At the HSE06@PBE level, AlN [F-43m] shows a calculated band gap of 4.6 eV. As measured, it has a band gap of 5.4 eV (zincblende, 298 K).
At the GGA-PBE level, cubic rubidium nickel fluoride shows a calculated band gap of 1.5 eV.
According to r2SCAN+rVV10, ordered W₀.₅Mo₀.₅PI [Pmc2₁] (under uniaxial strain of -1% in the [001] direction) has a calculated band gap of 0.0 eV.
According to HSE, a 2D slab of CrPS₄ (chromium thiophosphate) has a calculated band gap of 2.2 eV.
According to GGA-PBE, ordered HgSe₀.₂₅Te₀.₇₅ [R3m] (under uniaxial strain of +1% in the [0001] direction) has a calculated band gap of 0.0 eV.
According to r2SCAN+rVV10, PdAu₂Sn₂Sb [P4̄m2] has a calculated band gap of 0.0 eV.
According to optB86b-vdW, chalcopyrite cadmium tin phosphide [I4̄2d] has a calculated band gap of 0.4 eV. Experiment gives it a band gap of 1.17 eV (chalcopyrite, direct, lowest interband transition A).
At the GGA-PBEsol level, monoclinic AlGaO₃ shows a calculated band gap of 3.1 eV. In the lab, AlGaO3 (alloy, R-3c) shows a band gap of 6.45 eV (film, XPS energy-loss onset).
At the HSE06@PBE level, ordered Cs₀.₅Na₀.₅PbBr₃ [P4/mmm] shows a calculated band gap of 2.1 eV.
At the GGA-PBEsol level, a 2D slab of ordered SnS₁.₅Se₀.₅ shows a calculated band gap of 1.0 eV.
According to GW (G0W0 from PBE), KSrCO₃F [P6̄m2] (under uniaxial strain of +1.5% in the [0001] direction) has a calculated band gap of 6.8 eV. Measurements on unstrained KSrCO3F (P-6m2) find an optical gap of 6.36 eV (single crystal, UV transmission cut-off wavelength).
According to HSEsol, Li₂TiSiO₅ (lithium titanium silicate) [P4/nmm] (biaxially strained by -0.75% in the (001) plane) has a calculated band gap of 5.2 eV.
According to HSE06@PBE, ordered LiCl₀.₈Br₀.₂ [Immm] has a calculated band gap of 6.9 eV.
At the LDA level, MoReTe₄ [Cm] (under uniaxial strain of -1.5% in the [010] direction) shows a calculated band gap of 0.0 eV.
At the GW (G0W0 from PBE) level, lonsdaleite (C) [P63/mmc] shows a calculated band gap of 4.5 eV. Experiment gives C (diamond, Fd-3m) a band gap of 5.3 eV (300 K).
According to GGA-PBEsol, ordered W₀.₅Mo₀.₅Te₂ [P2₁/m] (biaxially strained by -0.8% in the (001) plane) has a calculated band gap of 0.0 eV.